Computed values

Calculations on AlP3Si in Pnma, no. 62 with r2SCAN, Reuss's bound at 300 K yield a Reuss bulk modulus KR at 300 K (r2SCAN) of 87.6 GPa. Calculations on Ge2Ni4Sc3Si2 in Immm, no. 71 with r2SCAN, Reuss's bound at 300 K yield a Reuss bulk modulus KR at 300 K (r2SCAN) of 137.8 GPa. When Ti3SiC2 (P63/mmc) is measured, the bulk modulus is 206 GPa (MAX phase). Calculations on titanium silicon carbide MAX phase with r2SCAN, Reuss's bound at 300 K yield a Reuss bulk modulus KR at 300 K (r2SCAN) of 186.0 GPa. Measurements on LaP2Ru2 (I4/mmm) find a bulk modulus of 105 GPa (ThCr2Si2-type tetragonal (uncollapsed), single crystal, high-pressure single-crystal x-ray diffraction). With r2SCAN, Reuss's bound at 300 K, we obtain for LaP2Ru2 in I4/mmm, no. 139 a Reuss bulk modulus KR at 300 K (r2SCAN) of 110.1 GPa.